Q: What does r²SCAN give for TiCu₃Al (space group Cmcm)?
A: The density of states within about 0.2 eV of the Fermi energy is 0.411 states/eV per atom, the polycrystalline shear modulus in the Voigt-Reuss-Hill approximation is 63.19 GPa, the isotropic Young's modulus in the Voigt–Reuss–Hill (VRH) scheme is 166.4 GPa, the Poisson's ratio ν_H in the Hill approximation is 0.317, the polycrystalline P-wave velocity is 5.886 km s⁻¹ and the isotropic aggregate V_S is 3.050 km s⁻¹.

Task: estimate the DFT-LDA result for AsTe₂ (space group R3̄m) (cell parameters taken from AsSe₂).
Answer: density of states within about 0.2 eV of the Fermi energy 0.476 states/eV per atom

Task: estimate the OFR2 result for Cu2SnSb (space group P-6m2).
Answer: density of states within about 0.2 eV of the Fermi energy 0.385 states/eV per atom

Task: estimate the WC result for Ti₂ZnN (space group R3̄m) (+2.4% uniaxial deformation along [11̄00]).
Answer: density of states within about 0.2 eV of the Fermi energy 0.680 states/eV per atom and average electron speed at the Fermi level 2.735 10⁵ m/s

Task: estimate the GGA-PBEsol result for Fe₃GeO₄ (space group I4̄2m) (under 1.5 GPa) (remark: not the ground state).
Answer: density of states within about 0.2 eV of the Fermi energy 0.695 states/eV per atom, spin polarization ratio near the Fermi energy -99.14 % and maximum spin magnetic moment on a single atom 3.381 Bohr magnetons

Task: estimate the r²SCAN result for ZrRuSi (space group P-62m) (+3.6% shear strain between [1-100] and [0001]).
Answer: density of states within about 0.2 eV of the Fermi energy 0.428 states/eV per atom, strain energy 8.181 meV atom⁻¹ and τ 4.580 GPa

Task: estimate the r²SCAN result for Nb₂MoGa₂ (space group P4/mbm).
Answer: density of states within about 0.2 eV of the Fermi energy 0.329 states/eV per atom

Q: What does r²SCAN give for Pt₃GeS₄ (space group Pmm2)?
A: The density of states within about 0.2 eV of the Fermi energy is 0.486 states/eV per atom.

Q: What does TM give for Co₂FeAl (space group Fm3̄m)?
A: The density of states within about 0.2 eV of the Fermi energy is 0.212 states/eV per atom, the average electron speed at the Fermi level is 7.392 10⁵ m/s, the spin polarization ratio near the Fermi energy is 93.59 % and the maximum spin magnetic moment on a single atom is 2.738 Bohr magnetons.
In experiments on CoFe0.5Al0.5 (Pm-3m), the ordered moment is 2.68 μB (film, 10 nm, for Fe, 300 K, XMCD sum rules).

Task: estimate the GGA-PBEsol result for Ca₂Ni₃As (space group R3̄m) (applied [0001]–[112̄0] shear of +2.4%).
Answer: density of states within about 0.2 eV of the Fermi energy 0.551 states/eV per atom, strain energy 1.000 meV atom⁻¹ and τ 0.851 GPa

Q: What does r²SCAN give for ZrTiPd₂Cu₂Al₂ (space group P4̄m2) (+1.5% uniaxial deformation along [001])?
A: The density of states within about 0.2 eV of the Fermi energy is 0.434 states/eV per atom, the strain energy is 0.868 meV atom⁻¹ and the tension-positive uniaxial stress is 1.119 GPa.

Q: What does HSE give for AlSc₂CSn (space group P4/mmm)?
A: The density of states within about 0.2 eV of the Fermi energy is 0.375 states/eV per atom.